HSE06 predicts that orthorhombic TiW₃CN₃ in Pmm2 has an enthalpy of formation of -0.6 eV per atom.

PBEsol predicts that HfTaTi2N4 in Pmmm has a DOS near E_F (about ±0.2 eV) of 0.396 states/eV per atom, a shear modulus (VRH average) of 179.2 GPa, a Hill Young's modulus E_H of 449.6 GPa, a ν (Hill average) of 0.255, a polycrystalline longitudinal elastic wave velocity v_l of 7.233 km s⁻¹ and an isotropic aggregate V_S of 4.149 km s⁻¹.

MACE-MPA-0 (machine-learned potential) gives tetragonal bismuth(III) arsenate (BiAsO₄) in I4₁/a (remark: without LO-TO splitting) an ω_max(Γ) of 752 cm-1.

HISS predicts that tetragonal Pb₂Fe₂OS₂F₂ in I4/mmm (pressure: 2 GPa) has a magnetization M of 0.9 Bohr magnetons per atom.

PBEsol predicts that Sc4Ru in I4/m has a DOS near E_F (about ±0.2 eV) of 1.106 states/eV per atom, a shear modulus (VRH average) of 32.35 GPa, a Hill Young's modulus E_H of 84.14 GPa, a stiffness matrix element C11 of 96.11 GPa, a stiffness matrix element C12 of 48.62 GPa and a stiffness matrix element C13 of 49.27 GPa.

GAM predicts that monoclinic scandium(III) selenide (Sc₂Se₃) in C2/c (remark: doubtful: it includes the strain energy of another functional's geometry) has an enthalpy of formation of -1.2 eV per atom.

SevenNet-0 (machine-learned potential) gives orthorhombic AgSn₄ in Ccce a shear modulus (VRH average) of 6.11 GPa, a Hill Young's modulus E_H of 17.53 GPa, a highest zone-center phonon frequency of the computed cell of 121.8 cm-1, a ν (Hill average) of 0.433, a polycrystalline longitudinal elastic wave velocity v_l of 2.691 km s⁻¹ and an isotropic aggregate V_S of 0.922 km s⁻¹.

r2SCAN predicts that rhombohedral In₃Al₂P₄As in R3m has a lowest optical phonon frequency at Γ (imaginary shown as negative) of 43.20 cm-1, a mean phonon thermal conductivity κ_ph at a temperature of 300 K of 28.24 W m-1 K-1, a κ_L perpendicular to c at 300 K of 33.70 W m-1 K-1, a c-axis phonon thermal conductivity κ_ph at T = 300 K of 17.31 W m-1 K-1 and an isotopically pure lattice thermal conductivity κ_pure at 300 K, averaged over x, y and z of 28.33 W m-1 K-1.

PET-OMAD-S (machine-learned potential) predicts that rhombohedral CdHg₄SeTe₄ in R3m has an enthalpy of formation of -0.2 eV per atom.

r2SCAN predicts that rhombohedral selenium trioxide (SeO₃) in R-3c has a volume of 10 Å³/atom. As measured, SeO3 (P-421c) has a volume of 15.32 Å³/atom (diffraction).

HSE06 gives HfZr2N in C2 (+1% uniaxial strain along [100]) a DOS near E_F (about ±0.2 eV) of 0.234 states/eV per atom, a strain energy of 1.115 meV/atom and a uniaxial stress (tension positive) of 1.976 GPa.

HISS gives tetragonal MgScSe₂ in P4/mmm a DOS near E_F (about ±0.2 eV) of 0.320 states/eV per atom and an average v_F of 7.312 10⁵ m/s.

HSE06 predicts that rhombohedral In₃Al₂As₃P₂ in R3m has a calculated electronic band gap of 1.3 eV.

HSE06 predicts that Pt8B3C in P422 (on the lattice of Fe8B3C) has a calculated electronic band gap of 0.0 eV.

HSE12s gives rhombohedral Ta₂W₄Nb in R-3m a lowest optical phonon frequency at Γ (imaginary shown as negative) of 134.0 cm-1.

HSE06 gives tetragonal HfZrZnIn in I4/mmm (pressure: 15 GPa) a lowest optical phonon frequency at Γ (imaginary shown as negative) of 92.10 cm-1.

PET-OMAD-S+D3(BJ) (machine-learned potential) gives trigonal ordered Ga₀.₅Al₀.₅Sb in P3m1 (+2% strain applied along the [0001] axis) a strain energy of 3.123 meV/atom and a uniaxial stress (tension positive) of 1.815 GPa.

PET-OMat-S+D3(BJ) (machine-learned potential) predicts that orthorhombic diarsenic trisulfide (As₂S₃) in Pnma has a lowest optical phonon frequency at Γ (imaginary shown as negative) of 15.44 cm-1.

LDA+SOC gives orthorhombic Al₃P₂As in C222 (pressure: 4.5 GPa) a calculated min. direct gap of 1.238 eV.

AM05 predicts that Hf3Ti3Fe4Ni2 in I4/mmm (remark: doubtful: it includes the strain energy of another functional's geometry) has a formation energy referenced to the P4/mmm phases of Hf₃Fe₂Ni and Ti₃Fe₂Ni of 19.67 meV/atom.

r2SCAN+D4 predicts that orthorhombic Cs₂Rb₃AgO₂Te in Pmm2 has an orientationally averaged electronic relative permittivity ε_r,∞ of 3.352 and a long-wavelength refractive index n_∞ averaged over polarisation directions of 1.831.

r2SCAN+D3(BJ) predicts that rhombohedral HfPt₂S₆ in R-3 has an enthalpy of formation of -0.9 eV per atom.

GW (G₀W₀@r2SCAN) gives cubic magnesia (MgO) in Fm-3m (+0.8% strain applied along the [110] axis) a calculated electronic band gap of 7.7 eV. In experiments on unstrained MgO (Fm-3m), the band gap is 7.7 eV (direct, optical).

r2SCAN gives NbMo5PtAl in Pmm2 a unit-cell edge length a of 4.995 Å, a b-axis lattice constant of 5.005 Å, a cell parameter along the c axis of 5.000 Å, a crystallographic density D_x of 10.56 g/cc and a nearest-neighbor distance averaged over all atoms of 2.539 Å.